Simulation summary

| formula | space group | case | functional | remark | result | experiment |
|---|---|---|---|---|---|---|
| Sr$_2$PBr | R$\bar{3}$m | - | DFT-HSE06 | - | calculated min. direct gap 2.37 eV | - |
| NiTaSi | F$\bar{4}$3m | - | DFT-r2SCAN | - | shear modulus of elasticity 81 GPa; tensile modulus 215 GPa | - |
| AlV$_2$TiB$_4$ | P6$_3$/mmc | - | DFT-PBEsol | - | shear modulus of elasticity 180 GPa; tensile modulus 421 GPa | - |
| Sn$_5$InPt$_3$ | Imm2 | - | DFT-r2SCAN | - | shear modulus of elasticity 35 GPa; tensile modulus 94 GPa | - |
| AlBe$_2$ZnLiS$_5$ | Cmc2$_1$ | - | r2SCAN+rVV10 | - | calculated bandgap 3.6 eV | - |
| GaInCdS$_4$ | I$\bar{4}$ | - | r2SCAN+rVV10 | - | atomic volume 24 Å³/atom | GaInCdS4 (P3m1): volume 24.13 Å³/atom (diffraction) |
| IrPS | P213 | - | DFT-HSE06 | - | calculated min. direct gap 3.19 eV; calculated fundamental gap including spin–orbit effects 2.62 eV | - |
| Sc$_2$CuLiSe$_4$ | Pm | start: r²SCAN | GW (G0W0 from r2SCAN) | - | calculated bandgap 1.9 eV | - |
| W7Mo | Im-3m | - | DFT-r2SCAN | - | atomic volume 16 Å³/atom | - |
| SrBaTeSe | R3m | - | HSE06+D3 | - | heat of formation -2.2 eV per atom | - |
| FeMn$_4$BaGe$_2$Sb | P4mm | - | DFT-r2SCAN | - | maximum local magnetic moment 3.64 μ_B; magnetization 0.00 T; magnitude of the spin polarization at the Fermi level 0.00 %; energy by which FM order is favored over the best competing order -7 meV per magnetic atom | - |
| InN (indium nitride) | Pnnm | (010) surface | DFT-r2SCAN | - | γ$_{surf}$ 1.2 J/m2 | - |
| Sc3RhS6 | R3 | - | r2SCAN+rVV10 | - | shear modulus of elasticity 39 GPa; tensile modulus 104 GPa | - |
| Al$_2$LaN$_3$ (100) surface | Cmc2$_1$ | - | DFT-r2SCAN | from the mean of two faces 2.1 eV apart; about 0.6 eV more on a face of like energy | χ (semilocal DFT) 1.68 eV; VBM depth below vacuum (semi-local functional) 3.85 eV | - |
| MnLaSi (001) surface | P4/nmm | - | DFT-r2SCAN | - | adsorption energy of intact CH$_4$ (r²SCAN) -0.11 eV | - |
| N$_2$H$_8$ThW$_6$S$_{20}$Br$_{14}$ | P$\bar{1}$ | - | HSE06+D3 | - | magnetic moment 0.0 Bohr magnetons per atom | - |
| Ga$_2$ZnSiAs$_4$ | P$\bar{4}$2m | - | G0W0 with spin-orbit coupling | - | calculated bandgap 1.1 eV | - |
| AlTa$_4$SiB$_4$ | P2/c | - | DFT-r2SCAN | - | ρ$_{calc}$ 11.70 g/cm^3; formation energy ΔE$_{cp}$ relative to the most competing phases 33 meV atom⁻¹; E$_{coh}$ 7.13 eV per atom; DOS(E$_F$) 0.16 per eV per atom | - |
| LiIO3 | Pnma | (001) surface | DFT-r2SCAN | - | ionization potential (IP) 7.8 eV | - |
| Cr3Si-type PtV$_3$ | - | - | DFT-r2SCAN | - | magnetic moment 0.0 Bohr magnetons per atom | - |
| CdHgGeS$_4$ | I$\bar{4}$ | - | HSE06+D3 | - | calculated bandgap 2.7 eV | - |
| PdLiH$_2$ | I4$_1$/amd | - | DFT-r2SCAN | - | magnetic moment 0.0 Bohr magnetons per atom | - |
| monoclinic B6 N6 Zn1 | Cm | - | DFT-r2SCAN | - | ρ$_{calc}$ 1.81 g/cm^3; formation energy ΔE$_{cp}$ relative to the most competing phases 93 meV atom⁻¹; E$_{coh}$ 6.36 eV per atom | - |
| La$_5$CaSi$_{12}$ON$_{21}$ | P1 | site: La1 | PBEsol ΔSCF, scaled to measurement | - | est. first 4f-to-5d transition energy of Ce(III) in absorption 2.75 eV | - |
| AgBa$_5$Si$_2$O | I4/mcm | - | r2SCAN+rVV10 | - | ρ$_{calc}$ 4.87 g/cm^3; formation energy ΔE$_{cp}$ relative to the most competing phases 94 meV atom⁻¹; E$_{coh}$ 3.87 eV per atom; DOS(E$_F$) 0.54 per eV per atom | - |
| Zn$_6$LiIO$_4$F$_{12}$ (010) surface | Pmmm | - | r2SCAN+rVV10 | from the mean of two faces 0.8 eV apart | VBM depth below vacuum (semi-local functional) 8.54 eV; χ (semilocal DFT) 6.87 eV | - |
| Hf$_3$C$_2$Bi$_2$ | R$\bar{3}$m | - | DFT-r2SCAN | - | magnetic moment 0.0 Bohr magnetons per atom | - |
| KMgBi | P4/nmm | - | r2SCAN+rVV10 | - | shear modulus of elasticity 15 GPa; tensile modulus 37 GPa | - |
| CuYBaTe$_3$ | Cmcm | - | r2SCAN+rVV10 | - | ρ$_{calc}$ 6.03 g/cm^3; formation energy ΔE$_{cp}$ relative to the most competing phases -35 meV atom⁻¹; E$_{coh}$ 4.52 eV per atom | - |
| Sc$_7$Sb$_3$Te$_6$ | P$\bar{3}$1m | H$_{\mathrm{i}}$ | r2SCAN+rVV10 | - | single-atom hydrogen binding energy in the host -0.96 eV; relaxation volume of one H interstitial 0.4 Å^3; net cell magnetic moment change ΔM for one added H atom 0.00 μ_B | - |
| InCu$_6$Ge | P4/mmm | - | DFT-r2SCAN | - | magnetic moment 0.0 Bohr magnetons per atom | - |
| SrCa(O2)2 | C2 | (10-1) surface | r2SCAN+rVV10 | - | VBM depth below vacuum (semi-local functional) 4.94 eV; χ (semilocal DFT) 1.39 eV | - |